Computed values

[HSE06] In4Rh2IrBa in R-3m, (11-20) plane strained biaxially by +4.5%: computed bandgap = 0.0 eV
[mBEEF] Mn2Rh5Cu in I4/mmm (remark: not the ground state): magnetic moment = 0.1 μB/atom
[PBEsol] Sc2MnCuPb4 in Amm2: volume per atom = 22 Å³ per atom
[HSE06] Pt4Pd4Si3Ge in I4mm: DOS near EF (about ±0.4 eV) = 0.162 states/eV per atom
[rev-vdW-DF2] rhenium ditelluride in P6_3/mmc: unit-cell parameter a = 3.679 Å, c = 13.33 Å, density = 9.387 g/cm^3, mean nearest-neighbour distance = 2.702 Å, minimum pair distance r_min around Re sites = 2.702 Å; vs experimental value: ReTe2 (orthorhombic, Pbca): density 9.712 g/cm³ (calculated from lattice constants)
[HSE06] Pb4Sc2Y in Immm (remark: without LO-TO splitting): maximum zone-center phonon frequency (no LO-TO splitting) = 236 cm-1
[PBEsol] Ba3As2S8 in P-3m1, (0001) plane strained biaxially by -1.5%: effective mass of electrons = 0.32 mₑ
[PBEsol+SOC] SnFe3 in P6_3/mmc, (10-10) plane strained biaxially by +1%: magnetic moment = 1.7 μB/atom; vs experimental value: SnFe3 (P63/mmc): net moment 1.7 μB/atom (at 2 K, by SQUID magnetometry, on a single crystal)
[HSE06+D3] C6H10N4O in P-1, at a pressure of 1 GPa: computed bandgap = 5.0 eV
[r²SCAN] Sn2HgPbSeS3 in Cm (remark: doubtful: it includes the strain energy of another functional's geometry): ΔEf = -0.4 eV/atom
[PET-OMAD-S (machine-learned potential)] SnHgCu2Se2Te2 in P1, P1-ordered, unlike-pair fraction 50%: ΔEf = -0.1 eV/atom
[HISS] Sc4Sb2BiP in P-3m1: computed bandgap = 0.0 eV
[PET-OMat-S (machine-learned potential)] Ga3Y2 in Cmcm: lowest optical phonon frequency at Γ (imaginary shown as negative) = 46.20 cm-1
[HSE06] PtCo2Ge4 in R-3m: ΔEf = -0.1 eV/atom
[PBEsol] Ag3NbSeTe3 in R3m: ΔEf = -0.2 eV/atom
[PET-OMat-S (machine-learned potential)] ThPb in P4/mmm: ΔEf = -0.3 eV/atom
[GAM] KTl2TaSe4 in I-42m: c44 = 2.30 GPa
[HSE06+D3] Sc4S4TeSe in C2/m: density = 3.582 g/cm^3, mean nearest-neighbour distance = 2.565 Å, unit-cell parameter a = 19.77 Å, cell parameter along the b axis = 3.840 Å, c = 6.662 Å, lattice angle β of the conventional cell = 109.4 degrees
[PBEsol] FeInZn3O6 in R3m: magnetic moment = 0.2 μB/atom
[LDA] PdCo3Mn4 in P4/mmm (remark: doubtful: it relaxed to a cell whose proportions differ from the given one's by over 8%): DOS near EF (about ±0.2 eV) = 1.136 states/eV per atom, spin polarisation in the vicinity of the Fermi level = 49.12 %, GH = 88.27 GPa, aggregate Young's modulus Y (VRH) = 229.0 GPa, c11 = 263.2 GPa, c12 = 97.42 GPa
[OFR2] Fe4IrNiGe2 in P-4m2 (remark: doubtful: it includes the strain energy of another functional's geometry): ΔEf = -0.1 eV/atom
[PBEsol] In3AsSb2 in Cm: volume per atom = 25 Å³ per atom
[AM05] Pt2AgSn4 in R-3m: DOS near EF (about ±0.2 eV) = 0.335 states/eV per atom
[rSCAN] MgZr3C2 in P63/mmc: DOS near EF (about ±0.4 eV) = 0.517 states/eV per atom
[MACE-MPA-0+D3(BJ) (machine-learned potential)] Zn2SO4 in P2/c (remark: without LO-TO splitting): maximum zone-center phonon frequency (no LO-TO splitting) = 1057 cm-1
[PET-OMat-S (machine-learned potential)] Hg4SSe3 in P3m1: bulk elastic modulus = 43 GPa
[PBEsol] RbKAg2Cl6 in P-1, at 4 GPa: computed bandgap = 0.0 eV
[SCAN] Al6Pt5 in Immm (remark: doubtful: the average over energy may be far from the value at the Fermi level itself, and can even change the other way): DOS near EF (about ±0.4 eV) = 0.293 states/eV per atom
[MACE-MPA-0 (machine-learned potential)] La2Mg2Sb2As in I4/mmm (remark: without LO-TO splitting): maximum zone-center phonon frequency (no LO-TO splitting) = 448 cm-1
[HSE06] Sr8RuPtO12 in R-3: maximum local spin moment = 1.573 μ_B
[r²SCAN] Sc3Ga2InN6 in Amm2: unit-cell parameter a = 4.567 Å, cell parameter along the b axis = 3.593 Å, c = 18.84 Å, density = 5.083 g/cm^3, mean nearest-neighbour distance = 2.052 Å, minimum distance from N to its nearest neighbors = 1.976 Å
[PET-OMat-S+D3(BJ) (machine-learned potential)] indium monoselenide in P6_3mc: bulk elastic modulus = 28 GPa; vs experimental value: InSe (3-layer polytype, R3m): bulk modulus 24 GPa (single crystal, single-crystal X-ray diffraction under pressure)